## orthorhombic Ru1 S2 [Pnnm, No. 58]
r2SCAN, harmonic results
lowest optical phonon frequency ω$_{opt}$(Γ) in r2SCAN (< 0 if imaginary): 162 cm^-1
maximum Γ-point phonon frequency ω$_{max}$ (r²SCAN, no non-analytic term correction): 471 cm^-1
minimum r2SCAN phonon frequency at cell-doubling zone-boundary points (negative if imaginary): 109 cm^-1
largest imaginary phonon frequency (r2SCAN, given as negative, 0 if none): 0 cm^-1
maximum phonon wavenumber at the r2SCAN level: 471 cm^-1
⟨ω$_{ph}$⟩ (r2SCAN): 300 cm^-1

## cubic Na2 Pd1 Sn1(311) surface [F$\bar{4}$3m, No. 216]
r2SCAN results
remark: perhaps lowered by a distortion
E$_{surf}$: 0.39 J m-2

## orthorhombic As1 Bi1 [Pnma, No. 62]
r2SCAN results
K$_{0}$: 31 GPa

## monoclinic Na1 O4 Tl1 Zn3 [P2$_{1}$/c, No. 14]
r2SCAN results
density ρ: 6.14 g/cm³
formation energy ΔE$_{cp}$ relative to the most competing phases: 80 meV/atom

## rhombohedral Be1 C2 Hf2 [R3m, No. 160]
phonons alone in r2SCAN, at 300 K results
r2SCAN electron mean free path at room temperature: 28.6 nm

## tetragonal Al1 La1 O1(103) surface [P4/nmm, No. 129]
r2SCAN results
E$_{surf}$: 0.50 J m-2

## SrFe2O4 [P21]
r2SCAN results
mean atomic volume: 14.7 Å3/atom
measured: SrFe2O4 (P21/c): volume 14.32 Å³/atom (diffraction)

## NbFeSb half-Heusler
r2SCAN results
total magnetic moment per atom: 0.00 μB/atom

## monoclinic Ag5 Ba2 La1 Se6 [C2/m, No. 12]
r2SCAN's bands fitted to HSE06's (with spin-orbit coupling) results
E$_{g}$ used (HSE06+SOC): 1.93 eV

## hexagonal Co3 Ge2 Sn1 [P6/mmm, No. 191]
r2SCAN results
heat of formation: -0.06 eV per atom

## tetragonal H2 In1 Mg3 [P4mm, No. 99]
r2SCAN results
density ρ: 3.32 g/cm³
cohesive energy E$_{c}$: 2.15 eV per atom
density of states at the Fermi level: 0.191 per eV per atom

## TaV2O6 [P41], temperature: 300
HSE06 results
remark: without scattering by spins
lattice thermal conductivity along the most conductive direction at room temperature from the Boltzmann transport equation with HSE06: 5.22 W/(m·K)
Tr(κ$_{L}$)/3 of the isotope-pure crystal at room temperature from the phonon Boltzmann equation with HSE06: 4.94 W/(m·K)
lattice thermal conductivity κ$_{a}$ at room temperature (Boltzmann transport, HSE06 hybrid functional): 4.77 W/(m·K)
lattice thermal conductivity along the b axis at room temperature from the Boltzmann transport equation with HSE06: 4.77 W/(m·K)
BTE-predicted c-direction phonon thermal conductivity κ$_{ph}$ at room temperature in HSE06: 5.22 W/(m·K)